At the B3LYP level, EuMg2Sb2 (space group P-3m1) (on the r2SCAN+rVV10 structure) shows a theoretical band-gap energy of 1.57 eV. At the r2SCANh level, Ni shows a V/N of 10.5 Å^3/atom. Measurements on it find a volume of 10.94 Å³/atom (diffraction). At the optB88-vdW level, MoF5 (space group C2/m) shows a Mo spin magnetic moment ms of 0.44 μB. At the revTPSS level, the zinc oxide ZnO (remark: without LO-TO splitting) shows a top zone-centre optical mode of 523 cm-1. In experiments on it, the highest zone-centre phonon is 552 cm⁻¹ (the silent B1 mode, at 10 K, by inelastic neutron scattering, on a single crystal).